| compound | space group | system | lab value | method | remark | result |
|---|---|---|---|---|---|---|
| Cs2ZnCl3F2 | Amm2 | +0.5% uniaxial strain along [010] | - | PBEsol | - | density of states within about 0.2 eV of the Fermi level 0.908 states/eV per atom; energy relative to the unstrained cell 0.009 meV/atom; uniaxial stress, positive in tension 0.068 GPa |
| MnCu4Hg5 | P4/mmm | +2.4% biaxial strain in the (001) plane | - | MS2 | - | density of states within about 0.2 eV of the Fermi level 0.308 states/eV per atom; spin polarisation near the Fermi level -18.19 %; largest spin moment on one atom 4.057 μB |
| Rb2WBr6 | Fm-3m | - | - | HSE06 | - | density of states within about 0.2 eV of the Fermi level 1.166 states/eV per atom |
| hexagonal FeGe | P6/mmm | - | - | PBEsol | - | density of states within about 0.2 eV of the Fermi level 0.772 states/eV per atom; spin polarisation near the Fermi level -56.06 %; shear modulus (Hill average) 81.88 GPa; Young's modulus (Hill average) 211.6 GPa; elastic constant C11 304.4 GPa; elastic constant C12 154.6 GPa |
| Sr2Zn3Al | P-6m2 | - | - | WC | - | density of states within about 0.2 eV of the Fermi level 0.644 states/eV per atom |
| Ta2Ir3Co3 | Pm | - | - | MVS | doubtful: the cells may be in different spin or electronic states, so their differences needn't come from the stated change | density of states within about 0.2 eV of the Fermi level 0.653 states/eV per atom |
| VC | P-6m2 | - | - | PBEsol+SOC | - | density of states within about 0.2 eV of the Fermi level 0.858 states/eV per atom; largest spin moment on one atom 0.495 μB; largest orbital moment on one atom, in size 0.012 μB |
| La3Al2In4 | C2/m | - | - | SG4 | - | density of states within about 0.2 eV of the Fermi level 0.466 states/eV per atom |
| Pb3Ge7 | I-4m2 | - | - | r²SCAN+rVV10 | - | density of states within about 0.2 eV of the Fermi level 0.397 states/eV per atom |
| AuNi2InSn4 | P-3m1 | -1% biaxial strain in the (11-20) plane | - | HSE12 | - | density of states within about 0.2 eV of the Fermi level 0.322 states/eV per atom; energy relative to the unstrained cell 2.255 meV/atom; mean in-plane stress, positive in tension -1.724 GPa |
| B20 MnGe | - | all spins aligned parallel | MnGe (B20 cubic, P213): ordered moment 1.83 μB (for Mn, 10 K, neutron powder diffraction) | PBEsol+SOC | - | density of states within about 0.2 eV of the Fermi level 0.664 states/eV per atom; largest spin moment on one atom 1.999 μB; largest orbital moment on one atom, in size 0.031 μB |
| TiVO4 | I-4m2 | - | - | PBEsol | - | density of states within about 0.2 eV of the Fermi level 0.516 states/eV per atom; spin polarisation near the Fermi level 89.13 %; largest spin moment on one atom 0.900 μB |